When tetrakis(tert-butoxo)hafnium adsorbed on a full inhibitor layer of butanethiol (bound by BuSH + OH* → C4H9S* + H2O; 3.3 per nm²), less one molecule per cell, on amorphous HfO2 with 6.7 OH per nm² (1.19 nm² cell) is calculated with rev-vdW-DF2//r2SCAN+rVV10 (remark: not checked against measurements; crowded by its periodic images; one patch of a glass that a learned potential made), the molecular ΔE_ads (negative for binding) is -0.85 eV.
When the aqueous conversion of [Al(C2H6O7P2)(H2O)5]⁺ (octahedral, singlet, ligand bound by 1 phosphoryl O, protonated at alcohol O and phosphoryl O ×2) to [Al(C2H6O7P2)(H2O)4]⁺ (octahedral, singlet, ligand bound by 2 phosphoryl O, protonated at alcohol O and phosphoryl O ×2) (balanced by liquid water; ligand, in any protonation state: 1-hydroxyethane-1,1-diphosphonate) is calculated with LC-ωPBE-D3(BJ)/SMD//B3LYP-D4 with no outer waters (remark: not checked against measurements), the standard Gibbs energy change (ΔG°, 25 °C) is -17.8 kJ mol⁻¹.
When an ordered monolayer of the thiol C6H6S (R-SH → RS* + ½ H2, R = phenyl) on adsorbate-free Cu(100) surface is calculated with optB88-vdW on rev-vdW-DF2 geometries (remark: not checked against measurements; without the metal adatoms that real thiolates bind; a small difference, which magnifies errors), the ΔE per added molecule (3.94 → 4.51 molecules/nm², ΔE < 0 favorable) is -1.7 eV and the ΔE per added molecule (4.51 → 5.26 molecules/nm², ΔE < 0 favorable) is -1.4 eV.
When an interstitial F atom in ZnInGaO4 (R3m) is calculated with r2SCAN meta-GGA, the QTAIM charge of the F atom with the defect in the -1 charge state is -0.81 e.
We ran ωB97M-V//r2SCAN+rVV10 on the reaction O-H* + Ru(EtCp)2 → O-Ru(EtCp)* + EtCpH (Ru(EtCp)2 = bis(ethylcyclopentadienyl)ruthenium) at a full inhibitor layer of (dimethylamino)trimethylsilane (bound by SiMe3(NMe2) + H* → SiC3H9* + C2H7N; 2.0 per nm²) on β-phase Si3N4(0001) covered by 6.0 OH and 6.0 NH per nm² (1.50 nm² supercell) (remark: not checked against measurements; the slab has a lower form) and found that its E(adsorbed products) − E(separated reactants) is 2.52 eV and its reaction energy from the separated reactants to the separated products is 2.66 eV.
When Ti2InC (P63/mmc) is calculated with RPBE, the a is 3.1671 Å and the unit-cell parameter c is 14.3439 Å. Experimentally, Ti2InC (P63/mmc) has a = 3.134, c = 14.077 Å (polycrystal, X-ray diffraction).
We ran PBEsol ΔSCF on r2SCAN+rVV10 geometries on an Al atom (bonded to H and 2 C, and to O of the surface) of intact adsorbed AlHMe2 on amorphous SiO2 with 4.1 OH per nm² (coverage 0.69 per nm²) (remark: not checked against measurements; one small patch, and a learned potential made the glass; the surface is metastable, as it has a lower form; at best metastable, as a reacted form is lower) and found that its core-level Al 2p3/2 binding-energy shift (relative to Al bonded to H and 2 C in gaseous AlHMe2) is -1.69 eV.
We ran DFT-LDA on wurtzite Zn0.67Mg0.33O with Be on 8.33% of the cation sites (stress-free, one quasi-random Zn28Mg16Be4O48 cell, single domain) (remark: not checked against measurements) and found that its piezoelectric tensor element e33 is 1.47 C/m², its piezoelectric tensor element e31 is -0.66 C/m², its piezoelectric tensor element e15 is -0.47 C/m² and its e31,f piezoelectric coefficient of a substrate-clamped film is -1.46 C/m².
We ran transition-state theory on optB88-vdW//r2SCAN+rVV10 on the reaction AlCl3 → AlCl2* + Cl* at a full inhibitor layer of (dimethylamino)trimethylsilane (bound by SiMe3(NMe2) → SiC5H14N* + ½ H2; 1.9 per nm²), less one molecule per cell, on Ru(0001) (clean surface) (supercell area 1.57 nm², p_gas = 10 Pa) (remark: not checked against measurements; an unconfirmed saddle; with estimated vibrations) and found that its decadic logarithm of the rate coefficient in s⁻¹ for reaction out of the adsorbed state at 250 °C is 11.8.
We ran PBE0-D3(BJ)//ωB97X-D3(BJ) on the gas-phase ion-pair formation e⁻ + CuHCl → CuH⁺ + Cl⁻ + e⁻ (remark: not checked against measurements) and found that its 0 K thermochemical threshold energy is 8.40 eV.
We ran B2GP-PLYP-D3(BJ)//ωB97X-D3(BJ) on non-resonant production of the fragment ion pair Ge⁺ + NH2⁻ by electron impact on gaseous Ge(NH2) (remark: not checked against measurements) and found that its 0 K thermochemical threshold energy is 10.71 eV.
We ran r2SCAN+rVV10 on bis(ethylcyclopentadienyl)ruthenium adsorbed on a full inhibitor layer of (dimethylamino)trimethylsilane (bound by SiMe3(NMe2) + H* → SiC3H9* + C2H7N; 3.4 per nm²) on amorphous TiO2 with 4.1×10¹⁴ OH/cm² (1.46 nm² supercell) (remark: one patch of a glass that a learned potential made) and found that its nearest molecule-to-inhibitor H-H distance is 2.22 Å, its h(Ru) of the precursor above the uppermost heavy atom of the unperturbed layer is 0.9 Å and its sum of the Bader net atomic charges over the adsorbed molecule is 0.00 e.
When a substitutional Se impurity at the C site in zinc-blende SiC (+1 charge state with 1 unpaired e⁻, excluding scattering by free carriers) is calculated with r2SCAN + T-matrix and Boltzmann transport (remark: this method missed its lab check on dopants that give free carriers; the defect's scattering is probably a little low; leaves out scattering by the defect's spin or reorientation; may not be converged in the phonon mesh; sensitive to a small gap between the defect's levels), the defect concentration for a 10% reduction in lattice thermal conductivity at room temperature is 2.5e+18 per cm³ and the defect concentration for a 50% reduction in lattice thermal conductivity at room temperature is 6.4e+19 per cm³.
We ran RPBE-D3//r2SCAN+rVV10 on Pt(MeCp)Me3 adsorbed on fluorinated monoclinic ZrO2(-111), with 18.0 F per nm² (coverage 0.75 per nm², intact) (remark: not checked against measurements; the surface is metastable, as it has a lower form; a bond of the surface opens) and found that its adsorbate binding energy Eb (more negative = stronger binding) is -0.66 eV.
When the NiSi(010) surface step SiClF2(ad) → SiF2(ad) + Cl(ad) (Ni/Si-terminated, cell edges b < a < c) is calculated with optB88-vdW//rev-vdW-DF2 (remark: not checked against measurements), the ΔrE for separately adsorbed species is -0.39 eV.
We ran r2SCAN + T-matrix and Boltzmann transport on an interstitial W atom in zinc-blende GaAs (F-43m) (charge state 0, 1×10²⁰ defects per cm³) (remark: this method missed its lab check) and found that its average phonon-defect scattering rate at 0.5 THz due to force-constant changes only is 0.052 ns⁻¹, its average phonon-defect scattering rate at 1 THz due to force-constant changes only is 1.2 ns⁻¹, its average phonon-defect scattering rate at 1.5 THz due to force-constant changes only is 27 ns⁻¹, its average phonon-defect scattering rate at 2 THz due to force-constant changes only is 140 ns⁻¹, its average phonon-defect scattering rate at 3 THz due to force-constant changes only is 99 ns⁻¹ and its average phonon-defect scattering rate at 4 THz due to force-constant changes only is 110 ns⁻¹.
We ran r2SCAN meta-GGA on an interstitial Cl atom in hexagonal La2O3 (P-3m1) (remark: this charge state isn't settled) and found that its nearest-neighbour distance dNN of Cl (neighbour: O), charge -1 is 2.67 Å.
When wurtzite AlN with 25% Mg and 12.5% Ta on the cation sublattice ((0001)-oriented film at -2% biaxial strain, single Al30Mg12Ta6N48 special quasirandom structure) is calculated with DFT (PBEsol) (remark: the same calculation in r2SCAN+rVV10 missed its lab check), the high-frequency relative permittivity ε∞ perpendicular to c is 5.19 and the electronic dielectric constant along [0001] is 5.60.
We ran rev-vdW-DF2 on Cu(hfac)2 adsorbed on Al-terminated θ-CuAl2(001) precovered with 2.7 C2H5 per nm² (1.83 nm² cell, hfac: hexafluoroacetylacetonate) (remark: the surface itself rearranges; it may split as it lands) and found that its shortest copper-copper bond from adsorbate to surface is 2.40 Å, its closest Cu(ads)–Al(surf) contact is 2.56 Å, its closest O(ads)–Al(surf) contact is 1.78 Å, its closest C(ads)–Al(surf) contact is 2.15 Å, its closest F(ads)–Al(surf) contact is 2.26 Å and its longest Cu–O bond in the adsorbed species is 2.12 Å.
When the reaction TiBr4* + Si* → TiBr3* + SiBr* on Si/Ti-terminated C54-TiSi2(131) (axes a < b < c) is calculated with RPBE//rev-vdW-DF2 (remark: this method puts whole depositions too far uphill), the ΔrE for separately adsorbed species is 0.21 eV.
When gaseous VO(OH)⁻ (quartet, anion of: hydroxooxovanadium) is calculated with PBE0-D3(BJ)//ωB97X-D3(BJ) (remark: the doublet is spin-contaminated, so the true gap may differ much), the electronic energy of the doublet relative to the quartet is 0.47 eV.
We ran r2SCAN molecular dynamics on the recoil ejection of GeCl from the surface of slab of Si0.5Ge0.5(100)-(2×1) with one Cl at each end of every surface dimer (kick 25° from the outward normal at a random open azimuth to the group GeCl as a whole, which has 2 Ge-Ge and 1 Ge-Si bonds to the surface and whose Ge lies 2.05 Å below the highest atom, 1.22 nm² cell at 0 K, one trajectory after a recoil of 7.157 eV) and found that its change in GeCl height from 0 to 17.99 fs is 0.570 Å, its change in GeCl height from 0 to 34.51 fs is 1.02 Å, its change in GeCl height from 0 to 57.57 fs is 1.53 Å, its change in GeCl height from 0 to 85.19 fs is 2.04 Å, its change in GeCl height from 0 to 113.01 fs is 2.51 Å and its change in GeCl height from 0 to 148.78 fs is 3.04 Å.
When a complex of an interstitial H atom and a substitutional S impurity at the O site in wurtzite ZnO (P63mc) (charge +1, atom: O with 1 H at 0.98 Å and 3 Zn at 2.03 to 2.07 Å, 1.0 Å from the defect) is calculated with r2SCAN ΔSCF (remark: such values missed their lab check), the O 1s core-level binding energy shift from the defect-free crystal is 2.10 eV, the O 1s initial-state CLS vs. defect-free bulk is 1.52 eV and the screening contribution to the O 1s binding-energy shift with respect to the pristine crystal is 0.58 eV.
When the recoil ejection of Cl from the surface of (2×1)-reconstructed Si(100) surface with one H per dimer atom, of which 1.7 per nm² are then replaced with Cl (topmost Cl, bonded to 1 surface Si atom, initial velocity along the outward normal, 1.18 nm² supercell, T = 0 K) is calculated with r2SCAN+rVV10 on r2SCAN geometries (remark: the same calculation in r2SCAN missed its lab check on differences between elements' cohesive energies), the energy to remove a neutral Cl atom to infinity without relaxation is 4.24 eV.